AgSn2Se3 (C2/m), C2/m order | SCAN+rVV10 (remark: doubtful: it includes the strain energy of another functional's geometry) | energy relative to the Immm order: 5.061 meV/atom
Y3NbO7 (Pnma) | r²SCAN (remark: without LO-TO splitting) | highest zone-center phonon: 900 cm⁻¹
Co3PtNi2 (P2/m) | EAM (force field) | shear modulus (Hill average): 63.01 GPa | Young's modulus (Hill average): 169.8 GPa | Poisson's ratio (Hill average): 0.348 | longitudinal speed of sound in a polycrystal: 4.787 km/s | transverse speed of sound in a polycrystal: 2.313 km/s | elastic Debye temperature: 342.9 K
Y2PdAu3Ga4 (P-4m2) | HSE06 | volume: 19.4 Å³ per atom
Hf3V2C3N2 (I4/mmm) | r²SCAN | lattice constant a: 3.132 Å | lattice constant c: 22.29 Å | density: 10.66 g/cm³ | mean distance to the nearest neighbour: 2.105 Å
B1 USb | r²SCAN | formation energy: -0.69 eV per atom; vs experiment: formation enthalpy = -139 kJ/mol (298.15 K, direct reaction calorimetry)
Y2S2Se (Imm2) | MACE-MPA-0+D3(BJ) (machine-learned potential) | energy relative to the Immm order: 23.43 meV/atom
TaCu6Ni2 (C2/m) | r²SCAN | density: 10.49 g/cm³ | mean distance to the nearest neighbour: 2.501 Å | lattice constant a: 8.391 Å | lattice constant b: 3.520 Å | lattice constant c: 7.793 Å | β of the conventional cell: 110.7 °
C8H8N4O2 (P21/c), pressurized to 2 GPa | HSE06+D3 | volume: 8.1 Å³ per atom; vs experiment: C8H8N4O2 (P21/c) at ambient pressure: volume = 8.95 Å³/atom (100 K, diffraction)
Pb2BiNbO6 (C2/m) | PBEsol | hole mass (harmonic mean over directions): 0.485 m_e | median energy of the optical transitions: 4.977 eV
CdHg3STe3 (Amm2) | Stillinger-Weber (force field) | shear modulus (Hill average): 17.73 GPa | Young's modulus (Hill average): 47.22 GPa | Poisson's ratio (Hill average): 0.331 | longitudinal speed of sound in a polycrystal: 3.066 km/s | transverse speed of sound in a polycrystal: 1.540 km/s | elastic Debye temperature: 163.1 K
ordered MoSe1.5Te0.5 (R3m) | MN15-L | electron effective mass: 0.74 electron masses
AgNiI4 (C2) | optB88-vdW | largest spin moment on one atom: 1.210 μB
HfNi4Zn (F-43m) | PET-OMat-S (machine-learned potential) (remark: without LO-TO splitting) | highest zone-center phonon: 389 cm⁻¹
FePdPt2Ni4 (P-4m2), pressurized to 6 GPa | PBEsol | volume: 12.0 Å³ per atom
MnFe2Sn (P4/mmm) | SevenNet-0 (machine-learned potential) (remark: doubtful: it relaxed to a cell whose proportions differ from the given one's by over 8%) | elastic Debye temperature: 187.4 K
FePd4Si2 (R-3m), lattice parameters set to FeRh4Si2 values | PBEsol | mean distance to the nearest neighbour: 2.434 Å | mean distance from the Pd site to its first shell of neighbours: 2.690 Å
Mg2MnN3 (P-1) | HSE06 (remark: doubtful: the step to a band edge, which was taken from another method's bands, may not hold here) | computed smallest direct gap: 2.060 eV
YSc2InN (P4/mmm), ε_biax = +3% in the (100) plane | MACE-MPA-0 (machine-learned potential) | energy relative to the unstrained cell: 15.78 meV/atom | mean in-plane stress, positive in tension: 4.072 GPa
Mg4MnCd3S4Te4 (Cm), +3% uniaxial strain along [010] | LAK | largest spin moment on one atom: 4.431 μB
Al3PAs2 (I-4m2), on the lattice of Ga3PAs2 | GW (G0W0 from r2SCAN) | computed smallest direct gap: 2.684 eV
WCrNi6 (Pmm2), +1% [010] uniaxial strain | PBEsol | longest distance from Cr to its first shell of neighbours: 2.507 Å | mean transverse strain: -0.266 %
ordered Hf0.25Zr0.75O2 (I-42m), ε_biax = -0.75% in the (100) plane | r²SCAN | lattice constant c: 10.35 Å | density: 7.244 g/cm³ | mean distance to the nearest neighbour: 2.065 Å | shortest distance from O to its first shell of neighbours: 2.050 Å | longest distance from O to its first shell of neighbours: 2.086 Å | strain normal to the (100) plane: 0.304 %
CrPt2Cd (P4/mmm), +2.4% uniaxial deformation along [110], cell otherwise fixed | MACE-MPA-0 (machine-learned potential) | energy relative to the unstrained cell: 5.059 meV/atom | uniaxial stress, positive in tension: 4.145 GPa
In2AgAu3Sn3 (P3m1), +2.25% shear strain between [11-20] and [0001] | HSE06 | energy relative to the unstrained cell: 0.439 meV/atom | shear stress: 0.341 GPa
K2CdCl4 (C2/m) | SevenNet-0+D3(BJ) (machine-learned potential) | shear modulus (Hill average): 11.08 GPa | Young's modulus (Hill average): 28.60 GPa | Poisson's ratio (Hill average): 0.291 | longitudinal speed of sound in a polycrystal: 3.593 km/s | transverse speed of sound in a polycrystal: 1.951 km/s | elastic Debye temperature: 215.8 K
In7GaSe4S4 (P3m1), pressurized to 1 GPa | SCAN+rVV10 | electron effective mass: 0.17 electron masses
Mn2N (P-31m), moments aligned ↑↑↓ | PBEsol | largest spin moment on one atom: 1.589 μB | energy relative to the parallel start: -20.21 meV per Mn atom | density of states within about 0.2 eV of the Fermi level: 0.900 states/eV per atom | spin polarisation near the Fermi level: 10.92 %; vs experiment: Mn2N (ξ-Fe2N type, Pbcn): ordered moment = 1.4 μB (for Mn, 230 K, neutron diffraction)
Sr2WO4 (I4/mmm), +3% (100) biaxial strain, out-of-plane dimension fixed | r²SCAN | density of states within about 0.2 eV of the Fermi level: 0.334 states/eV per atom | energy relative to the unstrained cell: 23.79 meV/atom | mean in-plane stress, positive in tension: 8.564 GPa
AgAlSiSe4 (I-4) | HSE06 | volume: 24.9 Å³ per atom
Sc3SnP2 (P63/mmc) | HSE06 | elastic constant C33: 164.6 GPa | elastic constant C44: 68.22 GPa | Poisson's ratio (Hill average): 0.228 | longitudinal speed of sound in a polycrystal: 6.269 km/s | transverse speed of sound in a polycrystal: 3.721 km/s | elastic Debye temperature: 447.1 K
V4Fe5Ge (P4/mmm) | WC | volume: 11.6 Å³ per atom